Calculated properties

CuZr2 (C2/m); DFT (r2SCAN) (remark: doubtful: it includes the strain energy of another functional's geometry); formation energy -0.1 eV/atom; vs measured: CuZr2 (I4/mmm): formation enthalpy = -32.85 kJ/mol (high-temperature calorimetry)
CdCl2, Br_{Cl} in a sheet, 1 in every 24 substituted; DFT (LDA); calculated largest energy gap near the Fermi level 3.924 eV; calculated E_gap (HOMO-LUMO) 3.924 eV
sinoite (N2OSi2), C_{N}, 1 in every 16 substituted; DFT-PBE; ΔE_sub 3.5 eV
Al3In2GaSe6, sheet; DFT-PBE; nearest-neighbor distance averaged over all atoms 2.486 angstrom; thickness between the outermost atoms 5.046 angstrom; a 6.723 angstrom; mean interatomic distance between indium and its 4 nearest neighbouring atoms 2.709 angstrom; mean interatomic distance between aluminum and its 4 nearest neighbouring atoms 2.493 angstrom
MoTe2, As_{Te} in a sheet, x_As = 12.5%; hybrid DFT (HSE06); calculated largest energy gap near the Fermi level 0.525 eV; calculated E_gap (HOMO-LUMO) 0.483 eV; total magnetic moment per cell 1 μ_B; maximum site-projected spin moment 0.276 μ_B
FLi4N (I41/a, #88); LAK (remark: doubtful); hole effective mass m_h* harmonically averaged over directions 4.707 m0
O3PbS (P21/m, #11); DFT-PBE; static dielectric constant κ 45; vs measured: O3PbS (phase not stated): static permittivity = 17.9
ScBi2SbTe6, Cd substituting for Bi (site 2 of 2) in a sheet, 1 in 4; DFT-PBEsol; a 4.114 angstrom; lattice parameter b 7.429 angstrom; thickness between the outermost atoms 7.483 angstrom; average bond length at the dopant site (6 nearest neighbors) 3.066 angstrom; areal strain based on area per atom -2.854 %